First-principles data

Within mTASK, Ti substituting for Cd in zinc-blende CdS in F-43m (1 in 16) (remark: doubtful) is found to have a M_tot per cell of 2 μB and a maximum local spin moment of 1.682 μB.
Within PBEsol+D3(BJ), Au2CuAgIn4Te8 in Amm2 (remark: doubtful: it includes the strain energy of another functional's geometry) is found to have a ΔHf of -0.08 eV/atom.
Within PET-OMAD-S (machine-learned potential), Zn substituting for Ga in Y-Au-Ga compound YAu₂Ga₂ in I4/mmm (site fraction 1/10) is found to have a substitutional energy of 0.16 eV.
Within r²SCAN, the (110) face of LaNiGe₂ (lanthanum nickel germanide) in Pnma (thickness t = 9.0 Å) is found to have a vacuum work function of 3.73 eV.
As measured, ZrTe3 (P21/m) has a volume of 28.95 Å³/atom (293 K, diffraction). Within rVV10, ZrTe₃ (zirconium tritelluride) in P2₁/m is found to have a volume of 30.6 Å^3/atom.
SnGe7Se8 in Cm was studied in r2SCAN+rVV10 (remark: doubtful), where its hole effective mass mh* harmonically averaged over directions equals 1.212 m_0.
The (010) surface of MgSn5Te6 in C2/m (13.2 Å film) was studied in HSE06 (remark: doubtful: it includes the strain energy of another functional's geometry), where its E_surf equals 0.22 J/m^2.
A neutral Ga vacancy in Mg2InGa in P4/mmm (32-atom cell) was studied in HSE06, where its average DOS within approximately ±0.4 eV of the Fermi level equals 0.356 states/eV per atom.